compound & symmetry & system & theory & remark & result & experiment \\
\hline
Nb6WAl & Cmmm, #65 & - & DFT-HSE06 & - & bulk modulus 189 GPa & - \\
CoPdGe4 & R-3m, #166 & -3% biaxial strain in the (0001) plane, other dimensions held & DFT-PBEsol & without LO-TO splitting & highest optical phonon frequency at Γ 273 1/cm & - \\
ordered Sn0.2Si0.8C & Imm2, #44 & - & DFT-HSE06 & - & volume 11.2 A^3/atom & - \\
La5YAu4In2 & I4mm, #107 & - & HSEsol & - & volume 26.7 A^3/atom & - \\
Hf2AlSi2 & Immm & - & DFT-PBEsol & - & lowest optical-branch frequency at the BZ center (negative for an imaginary mode) 91.97 1/cm; dimensionless electron–phonon coupling λel-ph 0.379; average distance an electron travels between collisions at 300 K 7.466 nm & - \\
ordered Sn0.375Ge0.625 & P-4m2, #115 & +0.75% biaxial strain in the (110) plane & HISS & - & volume 26.9 A^3/atom & - \\
Al6GaSb3As4 & R3m, #160 & - & SevenNet-l3i5 (machine-learned potential) & - & Voigt–Reuss–Hill shear modulus 24.35 GPa; E_Hill 63.89 GPa; C11 89.56 GPa; C12 37.36 GPa; C13 38.78 GPa; C33 101.7 GPa & - \\
Ca2LaBiO6 & C2/m, #12 & - & DFT-HSE06 & - & computed lowest direct bandgap 3.318 eV & - \\
SrRuNi & Imma, #74 & - & DFT-HSE06 & - & DOS within ~0.2 eV of EF 0.595 states/eV per atom & - \\
Li4HF3 & Pm-3m, #221 & +0.75% shear strain between [110] and [001] & PBEsol+D3(BJ) & - & one-third of the trace of the high-frequency dielectric tensor 2.368; long-wavelength index of refraction (isotropic average) 1.539 & - \\
Ga4Al2BAs7 & R3m, #160 & - & DFT-HSE06 & - & computed band-gap energy 0.69 eV & - \\
kesterite-type copper zinc tin sulfide & - & - & SevenNet-l3i5 (machine-learned potential) & - & volume 20.4 A^3/atom & volume = 20.02 Å³/atom (293 K, diffraction) \\
HfZr2PbO8 & I-42m, #121 & at 10 GPa & mTASK & - & computed band-gap energy 3.31 eV & - \\
KMg4SbBi2 & P4/mmm, #123 & - & DFT-PBEsol & - & lowest optical-branch frequency at the BZ center (negative for an imaginary mode) 41.63 1/cm & - \\
TaVCu6Zn4 & I4/mmm, #139 & +2.4% shear strain between [110] and [001] & DFT-r2SCAN & - & lowest optical-branch frequency at the BZ center (negative for an imaginary mode) 85.95 1/cm & - \\
Ga2AlN2P & Imm2, #44 & +1% biaxial strain in the (100) plane & DFT-r2SCAN & - & strain energy Es 2.803 meV/atom; mean in-plane stress (negative in compression) 3.330 GPa & - \\